Simulation summary

La$_3$Bi$_5$O$_8$I$_4$Cl$_4$ in P4mm / DD-RSH-CAM with spin-orbit coupling / calculated lowest direct band-to-band transition energy minus band gap in DD-RSH-CAM: 0.25 eV
Sr$_3$La$_4$O$_3$ in I4/mmm / r2SCAN+rVV10 / enthalpy of formation: -1.8 eV/atom
Li$_3$Ga$_3$SiTe$_4$Se$_4$(011) surface in P2 / r2SCAN+rVV10 / surface energy: 0.5 J/m^2
GdTaO$_4$ in P2$_1$/c / HSE06 hybrid DFT / calculated lowest direct bandgap: 5.44 eV
Ti$_2$Fe$_2$Ru$_2$AlSiH in Pmmm / r2SCAN meta-GGA / density: 7.35 g/cc / energy relative to competing phases: 186 meV/atom / E$_{coh}$: 5.12 eV/atom / electronic DOS g(E$_F$): 0.04 per eV per atom
ZrOsTe in F-43m, (111) surface / r2SCAN meta-GGA (remark: may be polar) / surface energy: 1.5 J/m^2
Pt$_3$(NH$_3$)$_2$(As$_2$)$_3$ in P2$_1$/c / rev-vdW-DF2 / enthalpy of formation: -0.3 eV/atom
SnGeO3 in R-3c / r2SCAN meta-GGA / enthalpy of formation: -1.7 eV/atom
Li$_4$Sr$_4$Ga$_3$AlN$_8$ in P-1 / r2SCAN meta-GGA / density: 4.65 g/cc / energy relative to competing phases: 28 meV/atom / E$_{coh}$: 4.01 eV/atom
Ba$_6$Cu$_4$Sc$_3$InO$_{10}$S$_4$ in Amm2 / HSE06 hybrid DFT / calculated E$_{gap}$ with SO coupling: 2.96 eV [experimental value: Ba3Sc1.5In0.5O5Cu2S2 (alloy, I4/mmm): band gap 2.8 eV (diffuse reflectance)]
Sr$_2$PbO$_4$ in Pbam / r2SCAN meta-GGA / volume: 16 Å^3/atom [experimental value: volume 15.47 Å³/atom (diffraction)]
MgAl3GeAsTe2 in P21 / a search for surface states (r2SCAN) / calculated part of the energy gap E$_g$ taken up by surface states: 0.17 eV / calculated energy by which filled surface states extend into the bandgap: 0.04 eV / calculated band gap narrowing due to unoccupied surface states: 0.13 eV